First-principles data

formula & symmetry & system & method & mean atomic volume [Å^3/atom] & expt. \\
\hline
B2S3 & Cmc21 & - & DFT (r2SCAN) & 14 & B2S3 (P21/c): volume 20.04 Å³/atom (diffraction) \\
intermetallic Ca5Cd & #123 & - & DFT-LDA & 33 & - \\
TiRh2Ni & P4/mmm & - & SevenNet-l3i5 (machine-learned potential) & 14 & - \\
intermetallic Nb6MoZn & #139 & - & PET-OMat-S (machine-learned potential) & 18 & - \\
cesium zinc bismuth fluoride (CsZnBiF6) & #149 & - & DFT-LDA & 20 & - \\
strontium calcium scandium oxide (SrCaSc4O8) & #216 & - & r2SCAN+D3(BJ) & 14 & - \\
vanadium aluminium carbide MAX phase & - & (11-20) biaxial strain, ε = -0.5% & DFT (PBEsol) & 12 & - \\
niobium cobalt germanide (NbCoGe) & #129 & - & r2SCAN+rVV10 & 14 & - \\
cesium sodium cadmium fluoride (Cs2NaCdF6) & #225 & (001) biaxial strain, ε = +2.4% & MS1 & 19 & - \\
intermetallic Sc2ZnGa & #225 & - & DFT (PBEsol) & 18 & - \\
intermetallic Zr4W & #87 & - & EAM (force field) & 21 & - \\
intermetallic CaPt3Ga4 & #123 & - & N12 & 18 & - \\
barium silver oxide (BaAgO2) & #123 & - & DFT (r2SCAN) & 17 & - \\
intermetallic Ca2ZnAl3 & #166 & - & rev-vdW-DF2 & 21 & - \\
intermetallic CoNi3 & #166 & (0001) biaxial strain, ε = +1.6% & EAM (force field) & 11 & - \\
MgZnPb2As4 & I-4 & - & r2SCAN+rVV10 & 28 & - \\